compound; symmetry; case; functional; atomic volume [Å³ per atom]; experiment
N4Nb2TaTi; P3m1, #156; -; DFT (r2SCAN); 11; -
Al4CoRu2; R-3m, #166; +1% uniaxial strain parallel to [11-20]; SOGGA; 14; -
AlP; P42/mnm; +1.5% biaxial strain in the (100) plane; SG4; 21; -
CdPtSn2O6; Cmmm; at 6 GPa; OFR2; 12; -
Ca2GaInN2; P4mm, #99; pressurized to 9 GPa; DFT-LDA; 15; -
Pb4Se5TeZn2; P-3m1, #164; -; BEEF-vdW; 28; -
HfTaSi2C4; P3m1; -; DFT (PBEsol); 13; -
K2Na2O4Sn; C2/m, #12; -; SevenNet-l3i5+D3(BJ) (machine-learned potential); 16; -
Au2InGaSeTe3; P1; at 6 GPa; hybrid DFT (HSE06); 26; -
S5SeSnZr2; P3m1, #156; pressurized to 1 GPa; PET-OMAD-S+D3(BJ) (machine-learned potential); 21; -
AlCuSe2; P42/m, #84; +2.25% (001) biaxial strain; hybrid DFT (HSE06); 30; unstrained AlCuSe2 (I-42d): volume = 21.54 Å³/atom (diffraction)
AgBa2CCo; P4/mmm, #123; pressurized to 3 GPa; mBEEF; 24; -
CsNSb; C2/m, #12; -; PET-OMAD-S (machine-learned potential); 37; -
CaN2Zr; R-3m, #166; pressurized to 8 GPa; M06-SX; 13; -
MoSi2Ti3; Fmm2, #42; +1% uniaxial strain parallel to [010]; MACE-MPA-0 (machine-learned potential); 15; -
As2CdIn; P2/m, #10; -; PET-OMat-S (machine-learned potential); 26; -